When orthorhombic MgCu2O3 (space group Cmmm) is calculated with PBEsol, the average volume per atom is 10.3 Å3/atom. Experiment gives MgCu2O3 (Pmmn) a volume of 9.94 Å³/atom (diffraction). When B1 TaC (under biaxial strain of +0.8% in the (001) plane) is calculated with r2SCAN, the average volume per atom is 11.3 Å3/atom. In experiments on unstrained TaC (Fm-3m), the volume is 11.04 Å³/atom (diffraction). We ran rev-vdW-DF2 on 1T-TiSe2 (space group P-3m1) (+0.75% uniaxial strain along [11-20]) and found that its average volume per atom is 21.5 Å3/atom. As measured, unstrained TiSe2 (P-3m1) has a volume of 21.60 Å³/atom (diffraction). We ran HSE06 on orthorhombic AgGe2As3 (space group Imm2) and found that its average volume per atom is 24.0 Å3/atom. We ran r2SCAN on hexagonal Re2GaC (space group P63/mmc) and found that its average volume per atom is 12.5 Å3/atom. When epsilon-CoSi (uniaxial strain ∥ [111]: +2%) is calculated with GFN1-xTB (tight binding), the average volume per atom is 11.6 Å3/atom. When La2Cu2Au3 (space group C2/m) is calculated with MACE-MPA-0 (machine-learned potential), the average volume per atom is 21.3 Å3/atom. We ran r2SCAN on Sn4SSe3 (space group C2/m) and found that its average volume per atom is 26.6 Å3/atom. When rhombohedral NaSc2BiO6 (space group R3) is calculated with HSE06, the average volume per atom is 12.8 Å3/atom. We ran MACE-MPA-0 (machine-learned potential) on rhombohedral Ge7Si6C3 (space group R3m) (at 12 GPa) and found that its average volume per atom is 15.9 Å3/atom. When tetragonal LiAgCrO4 (space group I-4) (uniaxial strain ∥ [001]: +3.6%) is calculated with WC, the average volume per atom is 14.4 Å3/atom. We ran SevenNet-0 (machine-learned potential) on hexagonal PuS (space group P63/mmc) (starting from the wurtzite structure) and found that its average volume per atom is 26.9 Å3/atom. In the lab, PuS (Fm-3m) shows a volume of 21.27 Å³/atom (diffraction). We ran PET-MAD-S 1.6 (machine-learned potential) on post-aragonite CaCO3 (space group Pmmn) (at 4 GPa) and found that its average volume per atom is 10.0 Å3/atom. Measurements on CaCO3 (R-3c) at ambient pressure find a volume of 12.20 Å³/atom (diffraction). We ran r2SCAN on rhombohedral V4Cr (space group R-3m) (uniaxial strain ∥ [0001]: -2%) and found that its average volume per atom is 12.8 Å3/atom. When stannite Cu2HgSnS4 (under biaxial strain of -1% in the (001) plane) is calculated with r2SCAN, the average volume per atom is 21.2 Å3/atom. We ran rVV10 on monoclinic Mo4TiSTe9 (space group Cm) and found that its average volume per atom is 26.2 Å3/atom.